Computed values

Compound; Symmetry; System; expt.; Theory; Volume [Å³/atom]
NbInTlLiTe4; #23; -; -; r²SCAN; 33.0
Ba2ZnWO6 (barium zinc tungsten oxide); #225; +1.2% (110) biaxial strain; unstrained Ba2ZnWO6 (Fm-3m): volume 13.37 Å³/atom (diffraction); r²SCAN; 13.6
AgHf4C2S; #187; -; -; r²SCAN; 15.8
cotunnite-type ZrO2; #62; -; ZrO2 (P21/c): volume 11.72 Å³/atom (diffraction); r²SCAN; 10.1
CuSb2 (copper antimonide); #58; -; -; r²SCAN; 23.1
Lu2Pd2Si (lutetium palladium silicide); #71; -; -; PBEsol; 18.7
Cu6BSn2; #225; -; -; HSE06; 14.0
Ag3AsSe4; P-43m; -; -; MS2; 25.8
KLi2F3 (potassium lithium fluoride); #71; -; -; r²SCAN; 11.4
ZnAl2SnN4; Pm; -; -; LDA; 11.6
2H-VSe2; P63/mmc; -; -; r2SCAN+D3(BJ); 20.4
SrMg2Ag4 intermetallic; #139; -; -; PBEsol; 20.6